## Co4Ni8Zn3Ga (Pm-3m)
r2SCAN meta-GGA results
maximum local magnetic moment: 2.01 μB
saturation magnetization: 0.67 T
magnitude of the spin polarization at the Fermi level: 25 %
FM stabilisation energy against the most favourable competing order: 4.7 meV per magnetic atom

## KMn2H6 (Fm-3m)
r2SCAN meta-GGA results
maximum local magnetic moment: 3.56 μB
saturation magnetization: 1.01 T
magnitude of the spin polarization at the Fermi level: 100 %
FM stabilisation energy against the most favourable competing order: 32 meV per magnetic atom

## MnV<sub>3</sub>O<sub>6</sub> (No. 1)
r2SCAN+U results
maximum local magnetic moment: 4.07 μB
saturation magnetization: 0.00 T
FM stabilisation energy against the most favourable competing order: -15 meV per magnetic atom

## TbFe2Ge2 (I4/mmm, No. 139)
r2SCAN meta-GGA results
remark: 4f moments left out
maximum local magnetic moment: 2.77 μB
saturation magnetization: 0.74 T
magnitude of the spin polarization at the Fermi level: 5 %
FM stabilisation energy against the most favourable competing order: 32 meV per magnetic atom
experiment: saturation moment per atom 1.7 μB (in a saturating field, along c, 2 K, SQUID magnetisation at 70 kOe)